Computed values

MACE-MPA-0+D3(BJ) (machine-learned potential) predicts that InAl5Sb6 [P31m] (+2.4% biaxial strain in the (10-10) plane) has a ΔE vs. the undeformed cell of 9.808 meV/atom and a mean in-plane normal stress in the tension-positive convention of 2.169 GPa. r²SCAN predicts that Heusler LiAg2In has a length of lattice vector a of 6.571 Å, a density of 7.902 g/cm^3, a mean nearest-neighbor separation of 2.845 Å, a shortest Li–neighbor distance in the first coordination shell of 2.845 Å and a longest Li–neighbour distance in the first coordination sphere of 2.845 Å. Experimentally, LiAg2In (Fm-3m) has a = 6.57 Å (diffraction). PBE predicts that Ag5CuSn2 [Pm] has a D(E) averaged from about 0.2 eV below to about 0.2 eV above E_F of 0.260 states/eV per atom. r2SCAN+rVV10 predicts that monoclinic In2Ge2O7 (remark: without LO-TO splitting) has a highest-frequency Γ mode without LO–TO splitting of 1025 cm^-1. r²SCAN gives TiO [P63/mmc] (remark: doubtful: it includes the strain energy of another functional's geometry) an E − E(C2/m) of 51.39 meV/atom. PBE gives InSb a volume of 36.4 Å³/atom. Experimentally, InSb (F-43m) has a volume of 34.12 Å³/atom (diffraction). PBE gives 2H-CuGaO2 [P63/mmc] (+3% biaxial strain in the (0001) plane) a ΔE vs. the undeformed cell of 14.79 meV/atom and a mean in-plane normal stress in the tension-positive convention of 6.813 GPa. MEAM (force field) gives FeCoNi2 [Cm] (+2% biaxial strain in the (001) plane) a volume of 11.5 Å³/atom. PBE predicts that a 2D form of InTe has an electron affinity of 4.09 eV. PET-MAD-S 1.6 (machine-learned potential) predicts that Li2AgSb [Cmcm] (+0.8% biaxial strain in the (001) plane) has a lowest zone-center optical phonon frequency (negative if imaginary) of 42.98 cm^-1. PBEsol gives ordered Ga0.75In0.25N [Amm2] a density of 6.380 g/cm^3, a mean nearest-neighbor separation of 1.968 Å, a length of lattice vector a of 3.261 Å, a lattice constant b of 6.543 Å, a lattice parameter c of 9.271 Å and an average of the 4 shortest interatomic distances from the In site of 2.103 Å. SevenNet-0 (machine-learned potential) predicts that YGaAl4N6 [P3m1] has a lowest zone-center optical phonon frequency (negative if imaginary) of 42.94 cm^-1.